First-principles data

r²SCAN gives monoclinic V<sub>5</sub>S<sub>8</sub> (vanadium sulfide) (P2/m) a volume per atom of 19 Å3/atom.
r2SCAN+rVV10 predicts that Sc5AsS4 (Immm) has a volume per atom of 18 Å3/atom.
GGA-PBEsol predicts that monoclinic K<sub>3</sub>Sc<sub>7</sub>Zr<sub>3</sub>Se<sub>15</sub> (potassium scandium zirconium selenide) (Cm) has a volume per atom of 25 Å3/atom.
r²SCAN gives YCd2Ga (Pmma) a volume per atom of 23 Å3/atom.
r²SCAN predicts that tetragonal intermetallic Ti<sub>5</sub>Hg<sub>4</sub> (P4/nmm) has a volume per atom of 19 Å3/atom.
GGA-PBEsol gives rhombohedral Cu<sub>4</sub>S<sub>3</sub> (copper sulfide) (R-3m) a volume per atom of 15 Å3/atom.
r2SCAN+D4 gives tetragonal Ta<sub>2</sub>S (tantalum sulfide) (P4/nmm) a volume per atom of 17 Å3/atom. As measured, Ta2S (Pbcm) has a volume of 17.35 Å³/atom (diffraction).
r2SCAN+rVV10 gives trigonal intermetallic La<sub>3</sub>Os<sub>4</sub>Ir<sub>2</sub> (P-3m1) a volume per atom of 19 Å3/atom.
GGA-PBEsol gives tetragonal BaNi<sub>2</sub>B<sub>2</sub> (barium nickel boride) (I4/mmm) a volume per atom of 15 Å3/atom.
r2SCAN+U+rVV10 predicts that trigonal CsCu<sub>5</sub>O<sub>3</sub> (cesium copper oxide) (P-3m1) has a volume per atom of 17 Å3/atom.
r2SCAN+rVV10 predicts that monoclinic Cs<sub>2</sub>Sc<sub>4</sub>O<sub>7</sub> (cesium scandium oxide) (C2/m) has a volume per atom of 15 Å3/atom.
r²SCAN predicts that ZrPt2Cu (Pmmn) has a volume per atom of 16 Å3/atom.
r²SCAN gives LiAlHf2N4 (Pc) a volume per atom of 12 Å3/atom.
r²SCAN gives orthorhombic Ni<sub>3</sub>GeSb (Pnma) a volume per atom of 14 Å3/atom.
HSE gives monoclinic ZnGa<sub>4</sub>SnSi<sub>3</sub>O<sub>15</sub> (P2<sub>1</sub>/m) a volume per atom of 12 Å3/atom.
GGA-PBEsol predicts that trigonal NaZr<sub>3</sub>Nb<sub>6</sub>N<sub>6</sub>S<sub>6</sub> (P-31m) has a volume per atom of 15 Å3/atom.